{"compound": "ZrS", "space_group": "P4/nmm", "method": "PET-OMAD-S (machine-learned potential)", "average volume per atom [Å³ per atom]": 17, "expt.": "volume = 19.88 Å³/atom (diffraction)"}